DFT results

beta-Li$_{3}$O$_{4}$P [Pmn2$_{1}$], C substitutional on O, 4b lattice site, (x, y, z) = (0.21, 0.69, 0.4), growth limit where this defect forms most easily | r²SCAN with HSE06 band edges | ΔH$_{f}$ (E$_{F}$ = E$_{VBM}$ + E$_{g}$/2): 4.13 eV
clinopyroxene GeMgO$_{3}$ [C2/c] | DFT (r2SCAN) | average volume per atom: 10.9 Å3/atom; vs measured: volume 10.88 Å³/atom (293 K, diffraction)
LaGa$_{0.375}$Cu$_{0.625}$O$_{3}$ [R$\bar{3}$c], randomly mixed alloy | hybrid DFT (HSE06) | theoretical band gap: 1.82 eV
V$_{0.083}$Bi$_{1.917}$Te$_{3}$ [R$\bar{3}$m], randomly mixed alloy | r²SCAN+rVV10 | mean Bi–Te NN distance: 3.16 Å | mean V–Te NN distance: 2.85 Å